First-principles data

formula & space group & system & functional & remark & result & experiment \\
\hline
Sc₅GaN₆ & No. 12 & - & DFT (PBE) & doubtful: the gap is so narrow that the bands may be inverted & mean electron effective mass 0.24 electron masses & - \\
AuTlTe₂ & No. 119 & biaxially strained by -0.75% in the (001) plane & DFT (PBEsol) & doubtful: the average over energy may be far from the value at the Fermi level itself, and can even change the other way & density of states within about 0.2 eV of the Fermi level 0.483 states/eV per atom & - \\
GeSi3O8 & P2/m & -1% biaxial strain in the (010) plane & DFT (PBEsol) & - & hole mass (harmonic mean over directions) 1.219 m_e; energy relative to the unstrained cell 2.562 meV/atom; mean in-plane stress, positive in tension -5.085 GPa & - \\
cubic CsPbCl3 & Pm-3m & - & DFT (r2SCAN) & - & shear modulus (Hill average) 10.49 GPa; Young's modulus (Hill average) 27.60 GPa; elastic constant C11 57.95 GPa; elastic constant C12 8.44 GPa; elastic constant C44 5.39 GPa & shear modulus = 5.67 GPa (cubic perovskite, 323 K, Hill average of single-crystal constants, pulse ultrasonic elastic constants), C44 = 5.04 GPa (by ultrasound) \\